With PBEsol, we obtain for moganite (SiO2) (space group C2/c) (-1.6% biaxial strain in the (010) plane) a strain energy per atom of 2.243 meV per atom and an avg. in-plane stress (+ = tension) of -1.283 GPa.

With PET-OMAD-S (machine-learned potential), we obtain for Ta4AlSn intermetallic (space group I422, tetragonal) an elastic stiffness coefficient c44 of 85.45 GPa, a ν (Hill average) of 0.324, a longitudinal sound speed in the polycrystalline material of 4.434 km/s, a transverse acoustic velocity v_T in polycrystalline form of 2.264 km/s and a Debye temperature (elastic) of 288.3 K.

Calculations on C7Si2Sn5 (space group R3m, rhombohedral) with rev-vdW-DF2 yield a density of states within about 0.4 eV of the Fermi energy of 0.249 states/eV per atom.

Calculations on BaSn2 intermetallic (space group P6/mmm, hexagonal) with SOGGA11 yield a cell volume per atom of 38.6 Å³ per atom. Experimentally, BaSn2 (P-3m1) has a volume of 34.65 Å³/atom (293 K, diffraction).

Calculations on Na4ZnP2 (space group R-3m) with vdW-DF-cx yield a direction-averaged hole mass m_h (harmonic mean) of 0.873 m0.

Calculations on Sc2PtCu2 intermetallic (space group I4/mmm, tetragonal) ([110] axis strained uniaxially by -2.4%) with rMS-RPBEl yield a density of states within about 0.2 eV of the Fermi energy of 0.372 states/eV per atom.

With MACE-MPA-0 (machine-learned potential), we obtain for the strontium calcium ruthenium hydride SrCaRuH6 (space group F-43m, cubic) a cell volume per atom of 11.6 Å³ per atom.

Calculations on BaO8S2Sr (space group P-3m1, trigonal) with LDA yield a minimum optical phonon frequency ω_min at the Γ point (imaginary modes negative) of -72.99 1/cm.

Calculations on the gallium aluminum arsenide Ga5Al3As8 (space group R3m, rhombohedral) (R3m chemical order, 25% hetero-pairs) with SevenNet-l3i5 (machine-learned potential) yield an E_form of -0.41 eV per atom.

Calculations on FePdSe4 (space group R-3) with r2SCAN yield a cell volume per atom of 18.1 Å³ per atom.

With TM, we obtain for Au6BBi2 (space group Fm-3m, cubic) a calculated VBM–CBM gap of 0.00 eV.

Calculations on Zr2FeRh intermetallic (space group Fm-3m, cubic) with PBEsol yield a cell volume per atom of 16.4 Å³ per atom.